DFT results

Formula & Space group & System & Theory & Remark & Result & observed \\
\hline
BaSbCl & Cc, #9 & - & DFT (PBE) & doubtful & unit cell dimension a 9.804 Å; lattice constant b 5.297 Å; c 10.03 Å; average distance from each atom to its closest neighbor 2.990 Å; shortest Ba–X distance (X in the first shell) 3.332 Å; distance from barium to the furthest atom in its first coordination sphere 3.783 Å & - \\
GaAlN$_2$ & Pmc2$_1$, #26 & under uniaxial strain of -3% in the [010] direction & DFT (PBEsol) & - & unit cell dimension a 3.182 Å; lattice constant b 5.278 Å; c 5.122 Å; ρ 4.815 g/cm^3; average distance from each atom to its closest neighbor 1.891 Å; shortest Ga–X distance (X in the first shell) 1.930 Å & - \\
Bi$_2$Te$_3$ & - & nanosheet & DFT (PBE) & - & unit cell dimension a 4.427 Å; average distance from each atom to its closest neighbor 3.123 Å; out-of-plane distance between the outermost atoms 7.572 Å & - \\
Sr$_2$HfTiO$_6$ & P4/mmm, #123 & - & DFT (PBEsol) & - & unit cell dimension a 5.640 Å; c 4.019 Å; ρ 6.463 g/cm^3; average distance from each atom to its closest neighbor 2.137 Å; shortest Ti–X distance (X in the first shell) 1.941 Å; distance from titanium to the furthest atom in its first coordination sphere 2.009 Å & - \\
PtSnV$_2$Se$_8$ & P3m1, #156 & - & rev-vdW-DF2 & - & unit cell dimension a 3.647 Å; c 23.00 Å; ρ 6.564 g/cm^3; average distance from each atom to its closest neighbor 2.572 Å & - \\
Ga$_5$AlN$_6$ & Cm, #8 & under biaxial strain of -2.4% in the (001) plane & DFT (PBE) & - & unit cell dimension a 16.24 Å; lattice constant b 3.126 Å; c 5.268 Å; ρ 5.708 g/cm^3; average distance from each atom to its closest neighbor 1.918 Å; shortest Al–X distance (X in the first shell) 1.877 Å & - \\
HfPtSe$_2$Te$_2$ & P2/m, #10 & - & DFT (r2SCAN) & - & unit cell dimension a 6.447 Å; lattice constant b 3.863 Å; c 6.502 Å; ρ 8.068 g/cm^3; average distance from each atom to its closest neighbor 2.642 Å; interaxial angle β in the conventional cell 90.61 degrees & - \\
AuITe$_2$ & Pmma, no. 51 & -2.4% uniaxial strain along [010] & DFT (r2SCAN) & - & unit cell dimension a 13.10 Å; lattice constant b 3.993 Å; c 4.843 Å; ρ 7.593 g/cm^3; average distance from each atom to its closest neighbor 2.882 Å; shortest Au–X distance (X in the first shell) 2.696 Å & AuITe2 (Pmma): a = 12.579, b = 4.056, c = 4.741 Å (diffraction, on the paper's own axes) \\
HfTiV$_2$O$_8$ & Cmm2, #35 & under biaxial strain of +2% in the (010) plane & DFT (r2SCAN) & - & unit cell dimension a 6.617 Å; lattice constant b 6.502 Å; c 6.116 Å; ρ 5.757 g/cm^3; average distance from each atom to its closest neighbor 1.955 Å; shortest V–X distance (X in the first shell) 1.924 Å & - \\
HgZnSeTe & R3m & - & DFT (PBE) & - & unit cell dimension a 4.404 Å; c 21.46 Å; ρ 6.530 g/cm^3; average distance from each atom to its closest neighbor 2.588 Å; shortest Hg–X distance (X in the first shell) 2.721 Å; distance from mercury to the furthest atom in its first coordination sphere 2.845 Å & - \\
TiO$_2$(B) & - & under biaxial strain of +1.6% in the (001) plane & DFT (PBE) & - & unit cell dimension a 12.47 Å; lattice constant b 3.819 Å; c 6.553 Å; ρ 3.561 g/cm^3; average distance from each atom to its closest neighbor 1.874 Å; shortest O–X distance (X in the first shell) 1.774 Å & TiO2 (C2/m): a = 12.179, b = 3.741, c = 6.525 Å (powder, diffraction, on the paper's own axes); unstrained TiO2 (TiO2(B), monoclinic, C2/m): density 3.73 g/cm³ \\
SrTaP$_2$Cl & Ima2, #46 & - & DFT (PBEsol) & - & unit cell dimension a 9.753 Å; lattice constant b 6.940 Å; c 6.724 Å; ρ 5.341 g/cm^3; average distance from each atom to its closest neighbor 2.500 Å & - \\